BaSr2CaZr2Ti2O12 [R3m] by HSE06 → calculated min. direct gap 4.058 eV
CF-type CaAl2O4, under an applied pressure of 4 GPa by LC-ωPBE → calculated min. direct gap 12.65 eV
La2TaNbO8 [P2] by GW (G₀W₀@r²SCAN) → calculated min. direct gap 5.632 eV
NaScS2 [P6_3/mmc] by revM06 → calculated min. direct gap 5.162 eV
C14H14N4O6 [P-1], uniaxial [010] strain of -2.4% by RS-DDH → calculated min. direct gap 5.263 eV
Cd2SeTe [P3m1], applied [0001]–[11-20] shear of +3% by r2SCAN → calculated min. direct gap 0.654 eV
N [P6_3/mmc], ε_biax = +2% in the (0001) plane, all other strains zero by HSE06+D3 → calculated min. direct gap 9.411 eV [lab value: N2 (Pa-3): optical gap = 8.5 eV (film, 6 K, VUV absorption)]
Sr3MoS6 [P21/c] by PBEsol (remark: doubtful: the gap is so narrow that the bands may be crossed or inverted) → calculated min. direct gap 0.052 eV
Ge6SnTe8 [R-3] by HSE06 → calculated min. direct gap 0.499 eV
Sr2GeO4 [Fddd], uniaxial [100] strain of +0.8% by r2SCAN → calculated min. direct gap 4.213 eV
C6H8N10O10 [P-1], +1.6% equibiaxial strain in (010) by LDA → calculated min. direct gap 2.566 eV
Ga2Se3 [P6_1], +1% equibiaxial strain in (10-10) by r2SCAN → calculated min. direct gap 1.377 eV [lab value: unstrained Ga2Se3 (α, sphalerite, F-43m): smallest direct gap = 2.1 eV]
wurtzite ZnSe [P6_3mc], uniaxial [1-100] strain of -0.75% by HSE06 → calculated min. direct gap 2.357 eV, hole eff. mass (directional harmonic avg.) 0.356 m_e, strain energy 0.316 meV atom⁻¹, uniaxial stress σ (positive in tension) -0.579 GPa [lab value: unstrained ZnSe (wurtzite, P63mc): band gap = 2.79 eV (300 K, direct); unstrained ZnSe (zincblende, F-43m): hole mass = 0.6 m_e (300 K)]
Zr3TiO8 [I-42m] by HLE17 → calculated min. direct gap 3.590 eV
SnGeTe3 [P2_1/c] by HSE06 → calculated min. direct gap 0.893 eV
C18H14N2S4 [P2_1/c], +1% equibiaxial strain in (100) by r²SCAN+D4 → calculated min. direct gap 2.572 eV
LaScRh2Te2 [P-4m2] by r2SCAN → calculated min. direct gap 0.804 eV
UO3 [P212121] by r²SCAN+SOC → calculated min. direct gap 1.793 eV [lab value: UO3 (P21): band gap = 2.17 eV (experimental value quoted from Idriss)]
K4NaLiB2P4 [Cm] by DD-RSH-CAM → calculated min. direct gap 3.293 eV, median ħω of optical transitions 5.893 eV
MgCdSn2O4 [Pmm2] by r²SCAN+D3(BJ) → calculated min. direct gap 0.609 eV
wurtzite AlAs [P6_3mc], uniaxial [0001] strain of -2% by rSCAN → calculated min. direct gap 2.051 eV [lab value: unstrained AlAs (cubic, F-43m): smallest direct gap = 2.95 eV]
Ca3ScNSb2 [Immm], uniaxial [010] strain of -0.5% by HSE06 → calculated min. direct gap 0.818 eV, strain energy 0.285 meV atom⁻¹, uniaxial stress σ (positive in tension) -0.655 GPa
gamma-GaSe [R3m] by HSE06+D3 → calculated min. direct gap 1.890 eV, hole eff. mass (directional harmonic avg.) 0.347 m_e [lab value: band gap = 2.0 eV; GaSe (phase not stated): hole mass = 0.5 m_e (density-of-states, approximate value, p-type, Hall constant)]
Cs2PdHg2Cl8 [C2/m] by HSE06 → calculated min. direct gap 3.586 eV
KIF6 [R-3m] by PBEsol → calculated min. direct gap 3.921 eV
Ca2Ag2STeF2 [P4mm] by HSE12s → calculated min. direct gap 1.792 eV
C2N2S3 [Pnma], under an applied pressure of 2 GPa by GW (G₀W₀@PBEsol) → calculated min. direct gap 4.565 eV
Y2O3 [R-3c] by LDA → calculated min. direct gap 4.456 eV [lab value: Y2O3 (cubic, Ia-3): band gap = 5.6 eV]
TeO2F2 [P4/mmm] by PBEsol+D3 → calculated min. direct gap 1.917 eV
InGaAl4Sb4P2 [Cm] by B3PW91 → calculated min. direct gap 1.175 eV, median ħω of optical transitions 4.875 eV
ZrTiFe2Ir2In2 [P-4m2], same cell size and shape as ZrTiFe2Ir2Al2 by HSE06 (remark: doubtful) → calculated min. direct gap 1.046 eV
CN2OSe2 [P2_12_12_1], under an applied pressure of 4 GPa by LDA → calculated min. direct gap 0.835 eV